Task: estimate the GGA-PBEsol result for Co2PtCu4 (R3m) (biaxially strained by -2.4% in the (0001) plane).
Answer: volume per atom 11.5 Å³/atom

Q: What does PET-OMAD-S (machine-learned potential) give for Fe2GeS2Se (Pc)?
A: The volume per atom is 14.1 Å³/atom.

Task: estimate the GGA-PBEsol result for InN (biaxially strained by +3% in the (0001) plane).
Answer: volume per atom 15.9 Å³/atom
In experiments on unstrained InN (P63mc), the volume is 15.39 Å³/atom (diffraction).

Q: What does GGA-PBE give for ZrNiGe2 (Pmn2_1) (biaxially strained by +0.5% in the (001) plane)?
A: The volume per atom is 16.7 Å³/atom.